Computed values

* orthorhombic La2 O6 W1 [P2_12_12_1, #19]: r2SCAN+U volume 14.9 Å³/atom; vs experimental value: La2 O6 W1 (Pmn21): volume = 15.04 Å³/atom (298 K, diffraction)
* monoclinic As1 Bi3 Te3 [P2_1/m, #11], (001)-oriented surface: r2SCAN+rVV10 surface energy 0.26 J/m2
* orthorhombic Cs1 Nb1 O6 Te1 [Ima2, #46]: r2SCAN shear modulus 84 GPa, Young's modulus 204 GPa
* Si3As2H6 [I213], neutral Si vacancy: r2SCAN change of the net moment by a vacancy 0.00 μB
* NaNb8C6As4 [P2/m]: r2SCAN shear modulus 39 GPa, Young's modulus 103 GPa
* Mn4ScN5 [Immm]: PBEsol density 6.18 g/cm³, energy above competing phases 111 meV/atom, states at Fermi level 0.44 per eV per atom
* monoclinic Ba2 Pb1 Pd1 [P2_1/m, #11], (001)-oriented surface: PBEsol work function 1.92 eV
* CsV2Sb2 [C2/m]: r2SCAN net magnetic moment 0.00 μB/atom
* cubic C4 Ta1 Zr3 [Pm-3m, #221]: LDA formation energy -0.88 eV/atom
* Re2Al [I4/mmm], (103) surface: r2SCAN work function 5.12 eV
* rhombohedral Ag4 Cr1 Sn3 Te8 [R-3m, #166]: r2SCAN volume 26.9 Å³/atom
* orthorhombic N5 Ti2 W3 [Ama2, #40]: r2SCAN shear modulus 260 GPa, Young's modulus 632 GPa
* trigonal N1 Zr6 [P-31m, #162]: r2SCAN computed band gap 0.00 eV
* trigonal As1 B1 Ge1 O8 Ti1 [P3_1, #144], neutral oxygen vacancy: HSE06 change of the net moment by a vacancy 0.00 μB
* monoclinic Al23 Ge6 Mo1 O48 [Pm, #6]: r2SCAN (remark: the magnetic order is undecided) largest atomic moment 1.59 μB, magnetisation 0.04 T, lead of parallel spins over the best other order 0.0 meV per magnetic atom
* tetragonal ordered Mg0.6Zn0.4O [I4/mmm, #139], copper-for-magnesium substitution: r2SCAN, against HSE06's band edges defect's donor level, below the conduction-band bottom 2.71 eV, defect's acceptor level, above the valence-band top 2.88 eV, depth of Cu's deepest level 1.29 eV
* Ag16Al15ReSe24S8 [P1]: r2SCANh volume 23.7 Å³/atom
* triclinic Ag6 As6 Gd1 Na1 O24 Sr4 [P-1, #2]: r2SCAN (remark: the magnetic order is undecided) largest atomic moment 6.86 μB, magnetisation 0.13 T, lead of parallel spins over the best other order 0.0 meV per magnetic atom
* tetragonal Cr2 F13 K3 V2 [I4/mmm, #139]: r2SCAN formation energy -3.04 eV/atom
* Hg2Cd3S5 [I-4m2]: r2SCAN+rVV10 shear modulus 14.8 GPa, Young's modulus 41.2 GPa
* CuNiPtTe3 [C2/m], (001) surface, slab: large: r2SCAN adsorption energy of OH by r2SCAN 1.12 eV, adsorption energy of OOH by r2SCAN 4.56 eV, adsorption energy of OH less that of OOH by r2SCAN -3.44 eV
* tetragonal Na2 Pd1 Se4 Sn1 [I4/mcm, #140]: r2SCAN shear modulus 8 GPa, Young's modulus 23 GPa
* orthorhombic Ca1 Ge2 S5 [Cmce, #64]: r2SCAN formation energy -0.90 eV/atom
* rhombohedral Ca1 Mn2 N4 Zn1 [R3m, #160]: r2SCAN formation energy -0.54 eV/atom